| Compound | Symmetry | Theory | Remark | Atomic volume [Å^3/atom] | experiment |
|---|---|---|---|---|---|
| Pb₄SnSe₄Te | #8 | GGA-PBEsol | doubtful: it relaxed to a cell whose proportions differ from the given one's by over 8% | 28.9 | - |
| MnPt₃ | #194 | GGA-PBEsol | - | 14.6 | MnPt3 (Pm-3m): volume 14.80 Å³/atom (diffraction) |
| YVO4 | I41/amd | PET-OMat-S+D3(BJ) (machine-learned potential) | - | 13.5 | volume 13.28 Å³/atom (diffraction) |
| Rh3Cu | P-6m2 | PET-MAD-S 1.6 (machine-learned potential) | - | 13.4 | - |
| Y₆P₅As | #12 | r2SCAN meta-GGA | - | 23.2 | - |
| Ca₂Ti₃O₈ | #12 | SevenNet-l3i5+D3(BJ) (machine-learned potential) | - | 12.3 | - |
| Mg₂Zn₆SeSTe₆ | #8 | SevenNet-l3i5 (machine-learned potential) | - | 28.5 | - |
| MnFe2Ni3 | Amm2 | PET-OMat-S (machine-learned potential) | - | 11.3 | - |
| HfPd₂Cu | #59 | GGA-PBEsol | - | 15.0 | - |
| ordered Ba₀.₅Sr₀.₅Si₂ | #10 | DFT-LDA | - | 23.4 | - |
| GeSc2Te4 | I-4m2 | PET-OMAD-S (machine-learned potential) | - | 28.0 | - |
| Ti₂Au₂AlIn | #38 | SevenNet-0 (machine-learned potential) | - | 17.5 | - |
| Fe₇Co₂Al₃ | #71 | GGA-PBEsol | - | 11.3 | - |
| Hf3Co2Au3 | P-62m | r2SCAN meta-GGA | - | 16.8 | - |
| Ca₄H₆BrCl | #12 | r2SCAN meta-GGA | - | 14.6 | - |
| Hf4Mn3Ir | Pmmm | r2SCAN meta-GGA | - | 16.1 | - |
| PtCu₆ | #139 | GGA-PBEsol | - | 11.9 | - |
| BaNiSn | P213 | PET-OMat-S (machine-learned potential) | - | 28.6 | - |
| LiUFe₄P₄ | #65 | SevenNet-0 (machine-learned potential) | - | 13.2 | - |
| PdSi₃P₂ | #1 | GGA-PBEsol | - | 16.9 | - |
| CaIn2O4 | Cmcm | HSE06 hybrid DFT | - | 12.6 | - |
| Sc₂Pt₂In | #127 | r2SCAN meta-GGA | - | 19.0 | - |
| Pd₆Zn₂B | #225 | r2SCAN meta-GGA | - | 14.0 | - |
| LiNbO2 | R3m | HSE06 hybrid DFT | - | 9.5 | LiNbO2 (P63/mmc): volume 9.66 Å³/atom (diffraction) |